First-principles data

Q: What does DFT-PBEsol give for monoclinic BiCu4As3S4 (space group Pm) (biaxially strained by -0.8% in the (001) plane)?
A: The unit cell dimension a is 5.370 Å, the lattice parameter b is 3.829 Å, the lattice parameter c is 11.58 Å, the density ρ is 5.694 g cm⁻³, the mean nearest-neighbour (NN) spacing is 2.284 Å and the d_min(As–first shell) is 2.283 Å.

Q: What does PBE+D3(BJ) give for trigonal Sn3ZrSe8 (space group P-3m1) (under uniaxial strain of +3% in the [1-100] direction)?
A: The unit cell dimension a is 7.803 Å, the lattice parameter c is 5.902 Å, the density ρ is 5.866 g cm⁻³, the mean nearest-neighbour (NN) spacing is 2.714 Å, the d_min(Se–first shell) is 2.707 Å and the d_max from Se to its first coordination shell is 2.775 Å.

Q: What does DFT-PBEsol give for tetragonal Co2LaBaO6 (space group P4/mmm) (AFM stacking of FM (001) layers)?
A: The unit cell dimension a is 3.788 Å, the lattice parameter c is 7.860 Å, the density ρ is 7.216 g cm⁻³ and the mean nearest-neighbour (NN) spacing is 2.063 Å.
In the lab, Co2LaBaO6 (P4/mmm) shows a = 3.9, c = 7.716 Å (X-ray powder diffraction).

Task: estimate the DFT-PBE result for CuAlAsBr (space group I212121).
Answer: unit cell dimension a 5.908 Å, lattice parameter b 6.108 Å, lattice parameter c 11.44 Å, density ρ 3.947 g cm⁻³, mean nearest-neighbour (NN) spacing 2.388 Å and d_min(Al–first shell) 2.407 Å

Q: What does PBE+U give for orthorhombic VMgK2F7 (space group Imma)?
A: The unit cell dimension a is 7.610 Å, the lattice parameter b is 10.72 Å and the lattice parameter c is 8.089 Å.

Task: estimate the DFT-PBE result for W2Co2CuAl3 (space group Pmmm).
Answer: unit cell dimension a 3.640 Å, lattice parameter b 4.002 Å, lattice parameter c 7.390 Å, density ρ 9.718 g cm⁻³, mean nearest-neighbour (NN) spacing 2.573 Å and d_min(W–first shell) 2.564 Å

Q: What does DFT-PBE give for orthorhombic CoReZr (space group Amm2)?
A: The unit cell dimension a is 8.384 Å, the lattice parameter b is 5.109 Å and the lattice parameter c is 8.811 Å.

Q: What does DFT (LDA) give for CaF2 (space group Fm-3m) (-1% biaxial strain in the (111) plane)?
A: The unit cell dimension a is 5.309 Å, the density ρ is 3.467 g cm⁻³, the mean nearest-neighbour (NN) spacing is 2.292 Å, the d_min(Ca–first shell) is 2.292 Å, the d_max from Ca to its first coordination shell is 2.320 Å and the lattice strain Δd/d_0 of the (111) planes is 1.012 %.
As measured, unstrained CaF2 (CaF2 type, Fm-3m) has a density of 3.18 g/cm³. As measured, unstrained CaF2 (Fm-3m) has a = 5.45 Å.

Task: estimate the DFT-r2SCAN result for monoclinic In3Ga2ScN6 (space group C2/m).
Answer: unit cell dimension a 5.499 Å, lattice parameter b 9.564 Å, lattice parameter c 5.517 Å, density ρ 7.425 g cm⁻³, mean nearest-neighbour (NN) spacing 2.196 Å and conventional unit-cell parameter β 109.1 degrees

Task: estimate the DFT-PBEsol result for monoclinic ordered Ga0.125Al0.875N (space group Cm) (pressure: 7.5 GPa).
Answer: unit cell dimension a 11.25 Å, lattice parameter b 3.088 Å, lattice parameter c 10.69 Å, density ρ 3.767 g cm⁻³, mean nearest-neighbour (NN) spacing 1.872 Å and d_min(Al–first shell) 1.862 Å

Q: What does DFT-PBE give for zircon lutetium orthovanadate?
A: The unit cell dimension a is 7.093 Å, the lattice parameter c is 6.256 Å, the density ρ is 6.119 g cm⁻³, the mean nearest-neighbour (NN) spacing is 1.810 Å, the d_min(O–first shell) is 1.718 Å and the d_max from O to its first coordination shell is 1.718 Å.
Experimentally, it has a = 7, c = 6.21 Å (ZrSiO4 type) and a density of 6.266 g/cm³ (zircon-type, single crystal, 296 K, X-ray density, single-crystal X-ray diffraction).

Task: estimate the rev-vdW-DF2 result for trigonal Ge2InSbTe5 (space group P-3m1).
Answer: unit cell dimension a 4.233 Å, lattice parameter c 34.68 Å, density ρ 6.295 g cm⁻³ and mean nearest-neighbour (NN) spacing 2.931 Å
Measurements on Ge2InSbTe5 (P-3m1) find a density of 6.4356 g/cm³ (trigonal, X-ray density from lattice parameters).

Q: What does DFT (LDA) give for δ-molybdenum mononitride (space group P6_3mc) (biaxially strained by +0.75% in the (0001) plane)?
A: The unit cell dimension a is 5.695 Å, the lattice parameter c is 5.563 Å, the density ρ is 9.349 g cm⁻³, the mean nearest-neighbour (NN) spacing is 2.124 Å, the d_min(N–first shell) is 2.111 Å and the d_max from N to its first coordination shell is 2.194 Å.
When unstrained MoN (hexagonal, P63mc) is measured, a = 5.725, c = 5.608 Å (superstructure cell with doubled axes). When unstrained MoN (phase not stated) is measured, the density is 9180 kg/m³.

Q: What does DFT-PBE give for rhombohedral ordered Cd0.2Zn0.8S0.2Se0.8 (space group R3m) (under uniaxial strain of -1.5% in the [0001] direction)?
A: The unit cell dimension a is 4.087 Å, the lattice parameter c is 49.52 Å, the density ρ is 5.020 g cm⁻³, the mean nearest-neighbour (NN) spacing is 2.453 Å, the d_min(S–first shell) is 2.343 Å and the d_max from S to its first coordination shell is 2.448 Å.

Q: What does DFT-PBEsol give for orthorhombic Hf2ScNaO6 (space group Pmm2)?
A: The unit cell dimension a is 3.979 Å, the lattice parameter b is 8.159 Å, the lattice parameter c is 4.124 Å, the density ρ is 6.461 g cm⁻³, the mean nearest-neighbour (NN) spacing is 2.069 Å and the d_max from Hf to its first coordination shell is 2.158 Å.

Task: estimate the PBE+U result for triclinic TlV4O8 (space group P1).
Answer: unit cell dimension a 6.112 Å, lattice parameter b 7.262 Å and lattice parameter c 7.381 Å

Task: estimate the DFT-PBE result for HfNbSi2O8 (space group P2) (-3.6% uniaxial strain along [100]).
Answer: unit cell dimension a 5.076 Å, lattice parameter b 5.414 Å, lattice parameter c 5.309 Å, density ρ 5.795 g cm⁻³, mean nearest-neighbour (NN) spacing 1.841 Å and d_min(Hf–first shell) 2.056 Å

Q: What does DFT-PBEsol give for orthorhombic ordered Ag2Ge0.5Si0.5Sb2 (space group Amm2) (remark: doubtful)?
A: The unit cell dimension a is 12.75 Å.

Task: estimate the DFT-PBEsol result for hexagonal ordered Pd2Ge0.5Si0.5 (space group P-6m2) (pressure: 2.5 GPa).
Answer: unit cell dimension a 4.200 Å, lattice parameter c 5.515 Å, density ρ 10.38 g cm⁻³ and mean nearest-neighbour (NN) spacing 2.524 Å

Task: estimate the DFT-PBE result for rhombohedral ordered GaP0.8As0.2 (space group R3m).
Answer: unit cell dimension a 3.926 Å, lattice parameter c 48.08 Å, density ρ 4.249 g cm⁻³, mean nearest-neighbour (NN) spacing 2.391 Å, d_min(P–first shell) 2.380 Å and d_max from P to its first coordination shell 2.397 Å

Q: What does DFT-PBE give for rhombohedral ordered Si0.5Ge0.5 (space group R3m)?
A: The unit cell dimension a is 3.961 Å, the lattice parameter c is 67.91 Å, the density ρ is 3.806 g cm⁻³, the mean nearest-neighbour (NN) spacing is 2.413 Å and the minimum nearest-neighbour distance for Si is 2.366 Å.

Task: estimate the rev-vdW-DF2 result for h-boron nitride (space group P6_3/mmc) (under uniaxial strain of +0.8% in the [1-100] direction).
Answer: unit cell dimension a 2.524 Å, lattice parameter c 6.551 Å, density ρ 2.292 g cm⁻³, mean nearest-neighbour (NN) spacing 1.452 Å, d_min(B–first shell) 1.452 Å and d_max from B to its first coordination shell 1.458 Å
Experiment gives unstrained BN (graphite-like, P63/mmc) a density of 2.25 g/cm³ (crystal specific gravity). Experiment gives unstrained BN (hexagonal, P63/mmc) a = 2.51, c = 6.69 Å (293 K).

Task: estimate the DFT-r2SCAN result for tetragonal NbZrHf2O8 (space group P-4m2) (under uniaxial strain of +1.5% in the [110] direction).
Answer: unit cell dimension a 3.587 Å, lattice parameter c 10.28 Å, density ρ 8.400 g cm⁻³, mean nearest-neighbour (NN) spacing 2.057 Å, d_min(Zr–first shell) 2.071 Å and d_max from Zr to its first coordination shell 2.071 Å

Task: estimate the DFT-r2SCAN result for CdIn2GeO6 (space group P-6m2).
Answer: unit cell dimension a 3.482 Å, lattice parameter c 12.43 Å, density ρ 6.500 g cm⁻³ and mean nearest-neighbour (NN) spacing 1.986 Å